DFT results

[GLLB-SC] ordered Si₀.₅Ge₂.₅N₄ in R-3m (remark: doubtful): hole mass (harmonic mean over directions) = 0.788 m_e
[DFT-PBEsol] MoPt₂Si₃ in Pmc2₁, neutral Bᵢ center, 24-atom supercell: density of states within about 0.4 eV of the Fermi level = 0.307 states/eV per atom
[hybrid DFT (HSE06)] arsenopyrite-type RuSbTe in P21/c, (001) surface, 9.1 Å film: calculated band gap = 0.00 eV; vs experimental value: bulk RuSbTe (P21/c): band gap 0.5 eV
[SCAN] ordered Hf₀.₅Ti₀.₅Si₀.₅Ge₀.₅ in Pmmm (remark: doubtful: it includes the strain energy of another functional's geometry): energy of mixing from Ti2SiGe and Hf2SiGe in the Pmmm structure = 23.67 meV/atom
[r2SCAN+rVV10] TiOBr (titanium oxybromide) in Pmmn: density of states within about 0.2 eV of the Fermi level = 0.551 states/eV per atom
[DFT-PBEsol] NbTiO4 in I-4m2: volume = 12.1 Å³/atom
[DFT (r2SCAN)] antifluorite magnesium stannide, (111) surface, slab thickness = 3.9 Å: surface energy = 0.56 J/m2
[PBE+D3(BJ)] ordered W₀.₅Mo₀.₅SSe in Cm: energy of formation = -0.81 eV/atom
[DFT-PBEsol] A15 Nb3Al in Pm-3n: energy of formation = -0.19 eV/atom; vs experimental value: formation enthalpy -77 kJ/mol (powder, 298 K, Knudsen effusion vapour pressure)
[SevenNet-0 (machine-learned potential)] PtS₂ (platinum disulfide), neutral V_S center in a sheet, +2% in-plane biaxial strain, 36-atom supercell, S-rich conditions: defect formation energy = 0.29 eV
[LAK] ordered Sn₀.₅Si₀.₅O₂ in Pc, (010) surface, slab thickness = 16.0 Å: electron affinity = 5.36 eV
[MACE-MPA-0 (machine-learned potential)] ordered NbS₀.₅Se₁.₅ in P3m1, neutral V_Se center (site 1 of 3), 24 atoms per supercell, pure elements as reference (remark: doubtful: it includes the strain energy of another functional's geometry): defect formation energy = 2.67 eV
[PBE+D3(BJ)] Pd₃P₂S₈ (palladium thiophosphate) in P-3m1, nanosheet, 1 monolayer: energy of formation = -0.28 eV/atom
[rSCAN] ordered Hg₀.₅Zn₀.₅S₀.₅Se₀.₅ in P3m1, (11-20) surface, slab thickness = 8.1 Å: electron affinity = 4.42 eV
[DFT-PBEsol] millerite (NiS) in R3m, neutral Ni-on-S antisite, 30-atom cell: density of states within about 0.4 eV of the Fermi level = 0.587 states/eV per atom
[DFT (LDA)] AlNZr₂ MAX phase, C_N center, 1 of 8 replaced: density of states within about 0.4 eV of the Fermi level = 0.377 states/eV per atom